According to r2SCAN+SOC, YZrAs2 [R-3m] has a density of electronic states g(E) within roughly 0.2 eV on either side of the Fermi level of 0.416 states/eV per atom and a Fermi-surface average of v_F of 5.930 10⁵ m/s.
According to DFT-r2SCAN, Ca3SSe2 [P-3m1] has a cell volume per atom of 25.2 Å³ per atom.
According to SevenNet-0 (machine-learned potential), RhPdAg4 [Pmmm] has a cell volume per atom of 16.9 Å³ per atom.
According to OFR2, Ti2NbPd [Fm-3m] has a cell volume per atom of 15.7 Å³ per atom.
At the DFT-HSE06 level, Sr4SnPbO8 [C2/m] shows a calculated smallest direct gap of 3.539 eV.
According to EAM (force field), MgWPd6 [P4/mmm] (remark: without LO-TO splitting) has a highest optical phonon frequency at Γ of 316 cm^-1.
At the PBEsol+D3(BJ) level, K2GaH5 [P4/mmm] shows a bulk modulus B_0 of 24 GPa.
At the DFT-PBEsol level, ZrSiC2 [P3m1] (external pressure of 7.5 GPa) shows a lowest Γ-point phonon frequency excluding acoustic modes (imaginary reported as negative) of 162.7 cm^-1, a lattice thermal conductivity at 300 K, averaged over x, y and z of 35.16 W/mK, a 300 K lattice thermal conductivity (LTC) transverse to the c axis of 44.21 W/mK and a Tr(κ_L)/3 at 300 K with zero isotopic mass variance of 36.85 W/mK.
At the optPBE-vdW level, Ca3Ag2 [P-3m1] shows a formation energy of -0.27 eV/atom.
According to DFT-HSE06, chalcopyrite lithium indium telluride (biaxial ε_∥ = +1.6%, (110) plane) has a calculated smallest direct gap of 2.181 eV. Experiment gives unstrained LiInTe2 (tetragonal, I-42d) a band gap of 1.5 eV (direct).
At the Tersoff (force field) level, Si7C [P-4m2] (biaxial ε_∥ = -1.6%, (110) plane) shows a cell volume per atom of 16.9 Å³ per atom.
According to PBEsol+DMFT, Cu2CrAlO4 [C2/m] has a largest paramagnetic-state d-shell local moment at long times of 2.880 Bohr magnetons and a max. d-shell μ_inst of 3.035 Bohr magnetons.
According to DFT-HSE06, NiPtCu8 [P4/m] (under biaxial strain of +1.6% in the (001) plane, other dimensions fixed) has a strain energy per atom of 5.730 meV atom⁻¹ and a half-trace of the in-plane stress tensor (compression negative) of 4.576 GPa.
At the SevenNet-l3i5 (machine-learned potential) level, Sc2AuCu [Fm-3m] shows a lowest Γ-point phonon frequency excluding acoustic modes (imaginary reported as negative) of 23.41 cm^-1.
According to DFT-r2SCAN, HfTaAl4 [F-43m] has a formation energy of -0.38 eV/atom.
According to HSE06+BSE, SrSnO3 [Imma] (+0.75% shear strain between [010] and [100]) has a RI at 589 nm (incl. excitons) of 2.055.
According to MACE-MPA-0 (machine-learned potential), LaGaSe2 [P21] (under biaxial strain of +3% in the (001) plane, other dimensions fixed) has a lowest Γ-point phonon frequency excluding acoustic modes (imaginary reported as negative) of 45.64 cm^-1.
At the DFT-r2SCAN level, NaLiSe [F-43m] shows a cell volume per atom of 22.2 Å³ per atom.
According to rev-vdW-DF2, HfZrS4 [P-3m1] (biaxial ε_∥ = +2.25%, (0001) plane) has a calculated smallest direct gap of 1.323 eV.
At the SOGGA level, ScInAl2N4 [R-3m] (at 10 GPa) shows a cell volume per atom of 9.6 Å³ per atom.
At the DFT-PBEsol level, rock-salt calcium oxide [Fm-3m] (biaxial ε_∥ = -1%, (110) plane) (remark: without LO-TO splitting) shows a highest optical phonon frequency at Γ of 301 cm^-1. Experimentally, unstrained CaO (Fm-3m) has a highest zone-centre phonon of 311 cm⁻¹.
According to DFT-r2SCAN, CsRbMg2Sb2 [P4mm] has a lowest Γ-point phonon frequency excluding acoustic modes (imaginary reported as negative) of 56.46 cm^-1, a lattice thermal conductivity at 300 K, averaged over x, y and z of 2.100 W/mK, a 300 K lattice thermal conductivity (LTC) transverse to the c axis of 2.809 W/mK, a c-axis lattice thermal conductivity at 300 K of 0.682 W/mK and a Tr(κ_L)/3 at 300 K with zero isotopic mass variance of 2.127 W/mK.
At the DFT-HSE06 level, Bi2Sb4As3Se3 [P-1] shows a calculated energy gap of 0.00 eV.
According to HSE12, rhombohedral bismuth has a cell volume per atom of 36.0 Å³ per atom. Experiment gives it a volume of 34.99 Å³/atom (4 K, diffraction).